compound; symmetry; functional; volume [Å³ per atom]; expt.
Mg2Co2Ga3; C2/m; GGA-PBEsol; 15; -
MgPd5Cu2; I4/mmm; HISS; 14; -
SrB2S4; R-3; BEEF-vdW; 23; volume = 21.93 Å³/atom (diffraction)
Ag2InSbSe4; Cmme; GGA-PBEsol; 22; -